Calculations on AlPt<sub>2</sub>TiLa [I-4m2] (in the SrTiPt<sub>2</sub>Al lattice) with r²SCAN yield a 300 K lattice-scattering resistivity in the basal plane of 60.19 μΩ-cm, a phonon resistivity ρ<sub>ph</sub> parallel to c at T = 300 K of 276.7 μΩ-cm, an electron-phonon coupling constant λ of 0.596 and a 300 K electron mean free path of 2.275 nm.
Calculations on CaNa<sub>2</sub>SbH [P4/mmm] with PBEsol yield a CBM effective mass of 0.36 m0.
Calculations on CuSrGe<sub>3</sub> [I4mm] with PBEsol+SOC yield a DOS near E<sub>F</sub> (about ±0.2 eV) of 0.233 states/eV per atom.
With PBEsol, we obtain for NiAs-type MgSe [P6<sub>3</sub>/mmc] ((0001)-plane biaxial strain: +0.75%) a calculated energy gap of 2.32 eV. In the lab, unstrained MgSe (zincblende, F-43m) shows a band gap of 4.0 eV.
Calculations on tetragonal WO<sub>3</sub> [P4/nmm] (shear strain of +3% between the [001] and [110] directions) with HSE06 yield a nearest-neighbor distance averaged over all atoms of 1.807 angstrom, a shortest O–neighbor distance in the first coordination shell of 1.725 angstrom and a distance from oxygen to the furthest atom in its first coordination sphere of 1.889 angstrom.
Calculations on GaV<sub>4</sub>Ge [P4/mmm] ((001)-plane biaxial strain: +1%) with HSE06 (remark: without LO-TO splitting) yield a maximum zone-center phonon frequency (no LO-TO splitting) of 354 cm-1.
Calculations on Ca4NAsTe [Cmcm] with PBEsol (remark: doubtful) yield an average high-frequency dielectric constant of 8.345 and an orientationally averaged refractive index in the long-wavelength limit of 2.889.
Calculations on InSbS<sub>4</sub> [I-4] with r²SCAN yield a theoretical density of 3.507 g/cm3, a nearest-neighbor distance averaged over all atoms of 2.375 angstrom, a unit-cell edge length a of 5.904 angstrom, a c lattice constant of 9.913 angstrom and a mean distance between the antimony site and the 4 closest atoms of 2.354 angstrom.
With HSE06, we obtain for InMgBr<sub>2</sub>Cl [P4/mmm] (+3% strain applied along the [110] axis) a calculated energy gap of 3.54 eV.
Calculations on AlIn<sub>3</sub>N<sub>2</sub>SbP [Cm] with PET-OMAD-S (machine-learned potential) yield a bulk modulus of 80 GPa.
Calculations on FePtCaSi<sub>2</sub> [I-4m2] with LDA yield a formation energy per atom of -0.84 eV atom⁻¹.
With r²SCAN, we obtain for B2 NiAl [Pm-3m] (-1% uniaxial strain along [110]) a mean atomic volume of 11.7 Å3/atom. When unstrained NiAl (Pm-3m) is measured, the volume is 11.96 Å³/atom (diffraction).
Calculations on AlCuS<sub>2</sub> [P6<sub>3</sub>/mmc] with r2SCANh yield a calculated minimum direct energy gap of 2.651 eV. When AlCuS2 (chalcopyrite, I-42d) is measured, the band gap is 3.5 eV (direct).
Calculations on Zn<sub>5</sub>HgCdSe<sub>7</sub> [R3m] with CAM-B3LYP yield a calculated energy gap of 3.66 eV.
Calculations on In3Al2As3Sb2 [R3m] (+3% biaxial strain in the (10-10) plane, other dimensions held) with MACE-MPA-0 (machine-learned potential) yield a strain energy of 17.47 meV atom⁻¹ and a ⟨σ<sub>∥</sub>⟩ (tension positive) of 2.940 GPa.
Calculations on Pd<sub>5</sub>Co [P-62m] with r²SCAN yield a theoretical density of 11.28 g/cm3, a nearest-neighbor distance averaged over all atoms of 2.699 angstrom, a unit-cell edge length a of 4.728 angstrom, a c lattice constant of 4.492 angstrom and a mean distance between the cobalt site and the 12 closest atoms of 2.727 angstrom.